InSbF6 in C2/m, -3% axial strain in the [100] direction by B3LYP → calculated Eg^dir 5.244 eV
vacancy-ordered double perovskite Rb2SeBr6, -1.2% axial strain in the [111] direction by LAK → calculated Eg^dir 2.400 eV
RhPbRbF6 in F-43m, at 6 GPa by WC → calculated Eg^dir 1.902 eV
Ta4Li3CsSe12 in Im-3 by TPSSh → calculated Eg^dir 0.207 eV
Ta2NbPO10 in Cm by HSE06 → calculated Eg^dir 3.947 eV
h-boron nitride in P63/mmc by LDA (VWN) → calculated Eg^dir 3.407 eV [expt.: BN (hexagonal (layered), P63/mmc): smallest direct gap 6.42 eV (film, 300 K, photocurrent excitation spectroscopy)]
La2Ba2O5 in P21/c by evGW0@r2SCAN → calculated Eg^dir 5.921 eV
Pb2SrCaTe4 in P2/m by evGW@r2SCAN → calculated Eg^dir 2.389 eV
AuCuSr2O4 in C2/m by M06-HF → calculated Eg^dir 9.221 eV
AgSbF6 in Fm-3m by HSE06 → calculated Eg^dir 3.329 eV
double perovskite WCdBa2O6, at 6 GPa by HSE06@PBE → calculated Eg^dir 5.091 eV
La2RbCsO4 in P-6m2 by DD-RSH-CAM → calculated Eg^dir 5.706 eV, optical transition energy (median) 11.49 eV
Hg4PbSeTe4 in Imm2 by LDA → calculated Eg^dir 0.514 eV
C10H9NO2 in P21, at 1 GPa by HSE06+D3(BJ) → calculated Eg^dir 4.033 eV
ordered Mg0.25Cd0.75Te in I-42m, +0.75% isotropic strain within the (110) plane by r2SCAN → calculated Eg^dir 1.543 eV
C16H12N8O2 in P-1 by HSE06+D3 → calculated Eg^dir 3.072 eV, harmonic average of the effective mass of holes over crystal directions 3.359 m_e